Simulation summary

When Ba6NiZn [No. 163] is calculated with r²SCAN, the elastic constant C33 is 22.72 GPa, the elastic constant C44 is 5.12 GPa, the Poisson's ratio (Hill average) is 0.273, the longitudinal speed of sound in a polycrystal is 2.191 km/s, the transverse speed of sound in a polycrystal is 1.225 km/s and the elastic Debye temperature is 108.8 K.
When Mn4GaGe3 [R3] (+3.6% biaxial strain in the (10-10) plane) is calculated with MACE-MPA-0 (machine-learned potential), the volume is 14.3 Å³ per atom.
When RuZrWN2 [No. 160] is calculated with PBEsol, the formation energy is -0.62 eV per atom.
When HfSnO4 [No. 65] is calculated with r²SCAN, the shear modulus (Hill average) is 105.2 GPa, the Young's modulus (Hill average) is 272.2 GPa, the Poisson's ratio (Hill average) is 0.294, the longitudinal speed of sound in a polycrystal is 6.660 km/s and the transverse speed of sound in a polycrystal is 3.597 km/s.
When Ti4Pt2Si3Ge [No. 38] is calculated with LAK, the density of states within about 0.2 eV of the Fermi level is 0.556 states/eV per atom.
When C2H7N3O2 [No. 2] ((010) in-plane biaxial strain of +1.2%) is calculated with rVV10, the calculated band gap is 3.49 eV.
We ran rev-vdW-DF2 on Li3ScBi2 [No. 164] and found that its density of states within about 0.2 eV of the Fermi level is 0.167 states/eV per atom.
We ran BLYP on Zn6Te5Se [No. 12] (remark: doubtful: it includes the strain energy of another functional's geometry) and found that its formation energy is -0.15 eV per atom.
We ran SevenNet-0 (machine-learned potential) on Ba6Pt5O15 [R32] and found that its bulk modulus is 80 GPa.
When LuNi4Ga2Al [No. 166] ((10-10) in-plane biaxial strain of -0.5%) is calculated with HSE06, the volume is 13.8 Å³ per atom.
We ran r²SCAN on TiSn3S6Se2 [No. 5] (pressurized to 0.5 GPa) and found that its calculated band gap is 0.48 eV.
We ran r²SCAN on Mn4Si7 [No. 116] (ε_[001] = +1.6%, uniaxial) (remark: doubtful) and found that its hole mass (harmonic mean over directions) is 2.032 m_e.
We ran r2SCAN+rVV10 on Pb4H8N2S2 [No. 15] and found that its hole mass (harmonic mean over directions) is 0.572 m_e.
When YSc2Al2N5 [I4/mmm] is calculated with PET-OMat-S (machine-learned potential), the volume is 11.3 Å³ per atom.
We ran TPSS on AgGaSe2O8 [C2/m] (+3.6% uniaxial strain along [001], other dimensions held) and found that its calculated band gap is 1.76 eV.
We ran r²SCAN on CrCu5As [No. 123] (remark: not the ground state) and found that its calculated band gap is 0.00 eV.
When HfZr6In [No. 38] (ε_[001] = -1.6%, uniaxial) is calculated with HSE06, the calculated band gap is 0.00 eV.
When CoAl2 [No. 139] is calculated with LDA, the bulk modulus is 160 GPa.
When Mo5CoPd3Pt [No. 25] is calculated with vdW-DF2, the net magnetic moment is 0.06 μB per atom.
We ran r²SCAN on Sc4Ni3In [No. 166] (cell parameters taken from Sc4Pd3In) and found that its elastic constant C33 is 111.5 GPa, its elastic constant C44 is 32.86 GPa, its Poisson's ratio (Hill average) is 0.303, its longitudinal speed of sound in a polycrystal is 4.529 km/s, its transverse speed of sound in a polycrystal is 2.407 km/s and its elastic Debye temperature is 300.2 K.
We ran rev-vdW-DF2 on C17H22B10 [No. 2] and found that its calculated smallest direct gap is 2.107 eV.
Experiment gives Ca3Co2O6 (R-3c) a saturation moment per atom of 0.4364 μB (Ca3Co2O6-type chain structure, magnetization). When Ca3Co2O6 [R-3c] is calculated with v2-sregTM, the net magnetic moment is 0.34 μB per atom.
When MnSn6 [Cmcm] is calculated with LDA, the density of states within about 0.4 eV of the Fermi level is 0.625 states/eV per atom, the spin polarisation near the Fermi level is -16.20 % and the largest spin moment on one atom is 3.118 μB.
When silver bifluoride (AgHF2) [No. 194] is calculated with WC, the mean electron effective mass is 0.58 electron masses.